DFT results

Q: What does r2SCAN+rVV10 give for ZnSiAs2 (zinc silicon arsenide) [#115]?
A: The lattice thermal conductivity along the a axis at 300 K from the Boltzmann transport equation with r2SCAN is 32.66 W/mK, the κ_lat,b (300 K, BTE, r2SCAN) is 32.66 W/mK, the c-axis lattice thermal conductivity at 300 K from the Boltzmann transport equation with r2SCAN is 23.48 W/mK, the thermal-conductivity-weighted median phonon mean free path at 300 K from r2SCAN BTE calculations is 175.7 nm, the isotopically pure average lattice thermal conductivity at 300 K (r2SCAN, BTE) is 31.25 W/mK and the 4ph scattering rate Γ_4ph normalised by the total rate for heat-carrying modes at 300 K (BTE with r2SCAN force constants) is 11.0 %.
Experimentally, ZnSiAs2 (I-42d) has a thermal conductivity of 14 W/(m K) (300 K) and a thermal conductivity of 0.14 W/(cm K) (300 K).

Task: estimate the r2SCAN+rVV10 result for pyroxene-type BiGaO3.
Answer: lattice thermal conductivity along the a axis at 300 K from the Boltzmann transport equation with r2SCAN 3.77 W/mK, κ_lat,b (300 K, BTE, r2SCAN) 3.23 W/mK, c-axis lattice thermal conductivity at 300 K from the Boltzmann transport equation with r2SCAN 1.87 W/mK, thermal-conductivity-weighted median phonon mean free path at 300 K from r2SCAN BTE calculations 12.6 nm, isotopically pure average lattice thermal conductivity at 300 K (r2SCAN, BTE) 2.97 W/mK and 4ph scattering rate Γ_4ph normalised by the total rate for heat-carrying modes at 300 K (BTE with r2SCAN force constants) 12.3 %

Task: estimate the r2SCAN meta-GGA result for Cu3AlSe4 [#121] (remark: without scattering by electrons; metallic, and in good metals electrons carry most of the heat; the lattice part leaves out scattering by electrons, so may be too high).
Answer: lattice thermal conductivity along the a axis at 300 K from the Boltzmann transport equation with r2SCAN 10.64 W/mK, κ_lat,b (300 K, BTE, r2SCAN) 10.64 W/mK, c-axis lattice thermal conductivity at 300 K from the Boltzmann transport equation with r2SCAN 10.76 W/mK, isotopically pure average lattice thermal conductivity at 300 K (r2SCAN, BTE) 10.88 W/mK and phonon thermal conductivity κph in the direction where it is highest, from the Boltzmann equation with r2SCAN at 300 K 10.76 W/mK

Task: estimate the r2SCAN meta-GGA result for enargite-type copper selenophosphate.
Answer: lattice thermal conductivity along the a axis at 300 K from the Boltzmann transport equation with r2SCAN 2.77 W/mK, κ_lat,b (300 K, BTE, r2SCAN) 2.63 W/mK, c-axis lattice thermal conductivity at 300 K from the Boltzmann transport equation with r2SCAN 3.34 W/mK, thermal-conductivity-weighted median phonon mean free path at 300 K from r2SCAN BTE calculations 104.7 nm, isotopically pure average lattice thermal conductivity at 300 K (r2SCAN, BTE) 2.92 W/mK and 4ph scattering rate Γ_4ph normalised by the total rate for heat-carrying modes at 300 K (BTE with r2SCAN force constants) 10.6 %

Q: What does r2SCAN+rVV10 give for HgInPSe [#160]?
A: The lattice thermal conductivity along the a axis at 300 K from the Boltzmann transport equation with r2SCAN is 2.20 W/mK, the κ_lat,b (300 K, BTE, r2SCAN) is 2.20 W/mK, the c-axis lattice thermal conductivity at 300 K from the Boltzmann transport equation with r2SCAN is 1.13 W/mK, the thermal-conductivity-weighted median phonon mean free path at 300 K from r2SCAN BTE calculations is 12.9 nm, the isotopically pure average lattice thermal conductivity at 300 K (r2SCAN, BTE) is 1.85 W/mK and the 4ph scattering rate Γ_4ph normalised by the total rate for heat-carrying modes at 300 K (BTE with r2SCAN force constants) is 35.3 %.

Task: estimate the r2SCAN meta-GGA result for CaMg2Bi2 [P-3m1].
Answer: lattice thermal conductivity along the a axis at 300 K from the Boltzmann transport equation with r2SCAN 4.67 W/mK, κ_lat,b (300 K, BTE, r2SCAN) 4.67 W/mK, c-axis lattice thermal conductivity at 300 K from the Boltzmann transport equation with r2SCAN 4.92 W/mK, thermal-conductivity-weighted median phonon mean free path at 300 K from r2SCAN BTE calculations 66.0 nm, isotopically pure average lattice thermal conductivity at 300 K (r2SCAN, BTE) 4.78 W/mK and 4ph scattering rate Γ_4ph normalised by the total rate for heat-carrying modes at 300 K (BTE with r2SCAN force constants) 11.7 %
Measurements on it find a thermal conductivity of 2.91 W/(m K) (polycrystal, 295 K, less the electrons' part, measured total less Wiedemann-Franz electronic part).

Q: What does r2SCAN+rVV10 give for Sr3CeS7 [Imm2]?
A: The lattice thermal conductivity along the a axis at 300 K from the Boltzmann transport equation with r2SCAN is 3.15 W/mK, the κ_lat,b (300 K, BTE, r2SCAN) is 2.76 W/mK, the c-axis lattice thermal conductivity at 300 K from the Boltzmann transport equation with r2SCAN is 2.31 W/mK, the thermal-conductivity-weighted median phonon mean free path at 300 K from r2SCAN BTE calculations is 32.4 nm, the isotopically pure average lattice thermal conductivity at 300 K (r2SCAN, BTE) is 2.75 W/mK and the 4ph scattering rate Γ_4ph normalised by the total rate for heat-carrying modes at 300 K (BTE with r2SCAN force constants) is 6.3 %.

Task: estimate the r2SCAN meta-GGA result for Cu2CdGeTe2S2 [#5].
Answer: lattice thermal conductivity along the a axis at 300 K from the Boltzmann transport equation with r2SCAN 3.75 W/mK, κ_lat,b (300 K, BTE, r2SCAN) 3.84 W/mK, c-axis lattice thermal conductivity at 300 K from the Boltzmann transport equation with r2SCAN 3.82 W/mK, thermal-conductivity-weighted median phonon mean free path at 300 K from r2SCAN BTE calculations 119.8 nm, isotopically pure average lattice thermal conductivity at 300 K (r2SCAN, BTE) 3.78 W/mK and 4ph scattering rate Γ_4ph normalised by the total rate for heat-carrying modes at 300 K (BTE with r2SCAN force constants) 13.2 %